Simulation summary

compound; symmetry; functional; computed electronic band gap [eV]; measured
AlHfNbO6; #14; r2SCAN; 3.2; -
Ag2In2Te3Se; #5; HSE06; 0.9; -
PdSeS; #19; HSE06; 0.5; PdSeS (alloy, Pbca): band gap 0.65 eV
AgB3O5; Pna21; HSE06; 4.6; -